Compound, Space group, Case, Theory, Remark, Result, measured
Cu3In2, P-3m1, -, SevenNet-0 (machine-learned potential), -, Voigt–Reuss–Hill shear modulus 13.21 GPa; Young's modulus (Voigt–Reuss–Hill average) 37.64 GPa; elastic stiffness coefficient c11 111.7 GPa; elastic stiffness coefficient c12 84.86 GPa; elastic stiffness coefficient c13 63.31 GPa; elastic stiffness coefficient c33 110.1 GPa, -
D019 WCo3, P63/mmc, "Pt substituting for Co, 1 in 18", PBEsol, -, N(E) within ~0.4 eV of E_F 0.827 states/eV per atom; spin polarisation in the vicinity of the Fermi level -4.95 %; net μ_spin per cell 4.414 μ_B; highest spin moment of any atom 0.360 μ_B, -
HPb2PF10, P-1, "O dopant on a F site (site 3 of 5), 5% O", evGW@r²SCAN, doubtful, calculated width of the largest electronic gap close to E_F 5.929 eV, -
PdAu4Ag3, -, "slab model of the (100) surface, about 10 Å thick ({110} on the underlying tetragonal axes), with Cu for the outermost Ag", r2SCAN, -, N(E) within ~0.2 eV of E_F 0.246 states/eV per atom, -
Zr2Cu2GeSiP2, P-4m2, "neutral Zr self-interstitial, 32-atom cell", LDA, -, N(E) within ~0.4 eV of E_F 0.286 states/eV per atom, -
PtBiSb, P2_13, -, r2SCAN, -, lattice constant a 6.638 angstrom, -
Mg4Rh2Ag3, P-3m1, "neutral vacant Rh site, 36-atom cell", HSE06, -, N(E) within ~0.4 eV of E_F 0.249 states/eV per atom, -
InGaAl8As8Sb2, C2, -, PET-OMAD-S (machine-learned potential), -, bulk modulus 62 GPa, -
La2PdAl6, P-3m1, "(10-10)-oriented surface, 15.7 Å film", r2SCAN, -, N(E) within ~0.2 eV of E_F 0.537 states/eV per atom, -
MgZn2WO6, R3, -, HSE06, -, calculated width of the largest electronic gap close to E_F 4.171 eV; calculated ε(lowest unoccupied) − ε(highest occupied) 4.171 eV, -
Mg3TaPd4, P4/mmm, "vanadium dopant on a Ta site, 1 in 4", PBEsol, -, N(E) within ~0.4 eV of E_F 0.450 states/eV per atom; spin polarisation in the vicinity of the Fermi level 0.42 %; net μ_spin per cell 0.818 μ_B; highest spin moment of any atom 0.757 μ_B, -
Mg3CdZn2Te6, Cm, -, r²SCAN+D3(BJ), -, formation energy -0.77 eV per atom, -
CsBeCl3, C2/m, -, r²SCAN+D3(BJ), doubtful: it includes the strain energy of another functional's geometry, formation energy -2.01 eV per atom, -
Cu2Cd3HgGa2Se8, C2, -, r2SCAN, -, formation energy -0.58 eV per atom, -
Ca3LaTi4O12, Pm, "F substituting for O (site 4 of 8), 1 in 24", r2SCAN, -, lattice constant a 5.430 angstrom; cell length b 7.756 angstrom; cell length c 5.486 angstrom; average nearest-neighbor distance at the 2-coordinate dopant site 2.124 angstrom; volume change per atom 0.760 %, -
BiAt, C2/m, "P dopant on a Bi site (5-fold site), 1 in 12", r²SCAN+D3(BJ), -, substitution energy 1.50 eV, -
Mg4NiAu2, R-3m, "(10-10) surface, 3.9 Å film", PBEsol, -, N(E) within ~0.2 eV of E_F 0.462 states/eV per atom, -
MnSnSb2O8, Cmmm, -, r2SCAN, not the ground state, lattice constant a 6.581 angstrom; cell length b 6.852 angstrom; cell length c 6.320 angstrom, -
platinum digermanide (PtGe2), P-1, "neutral Pt antisite on the Ge site (site 1 of 2), 36-atom cell, Ge-rich", MACE-MPA-0 (machine-learned potential), -, defect formation enthalpy ΔH_f 2.19 eV, -
Ta14SiGe, Cmmm, -, AM05, doubtful: it includes the strain energy of another functional's geometry, formation energy -0.03 eV per atom, -
CoNi3, Imm2, -, PBEsol, without LO-TO splitting, highest optical phonon frequency at Γ 309 cm⁻¹, -
Zr6RuTe2, P31m, "Cl dopant on a Te site, 1 in 6", HSEsol, -, N(E) within ~0.4 eV of E_F 0.556 states/eV per atom, -
IrAu8, I4/mmm, "(110)-oriented surface, 12.2 Å film", HSE06, -, N(E) within ~0.2 eV of E_F 0.347 states/eV per atom, -
rutile titanium dioxide, -, "Lu dopant on a Ti site, 1 in 8", AM05, doubtful: it includes the strain energy of another functional's geometry, substitution energy 1.37 eV, -
MnRhCoGe, F-43m, -, r2SCAN, -, lattice constant a 5.894 angstrom, "a = 5.89 Å (LiMgPdSn-type (Y-type) cubic Heusler, 300 K, powder XRD)"
Be2Cd5GaSe8, P1, close pair, HSE06, doubtful: it includes the strain energy of another functional's geometry, binding energy E_b of the defect pair (negative for attraction) -0.927 eV, -
Nb6PtGa, I4/mmm, "(100)-oriented surface, 9.5 Å film", HSE06, -, calculated bandgap energy 0.00 eV, -
Cr2Ir3B5, Imm2, "neutral Ir vacancy (4-fold site), 50-atom cell", LDA, -, N(E) within ~0.4 eV of E_F 0.528 states/eV per atom, -
EuZn2Ga2, P4/nmm, -, HSE06, -, calculated bandgap energy 0.00 eV, -
BaCuAs, P-6m2, -, HSE06, -, volume 25.2 Å^3/atom, -
HfPdGe, P31m, "Ga dopant on a Ge site (next to 6 Hf and 3 Pd), 1 in 9", r²SCAN+SOC, -, N(E) within ~0.4 eV of E_F 0.423 states/eV per atom, -
In7P2Sb5, Cm, "neutral vacant In site (site 7 of 7), 42-atom cell, from the pure elements", TM, doubtful: it includes the strain energy of another functional's geometry, defect formation enthalpy ΔH_f 2.43 eV, -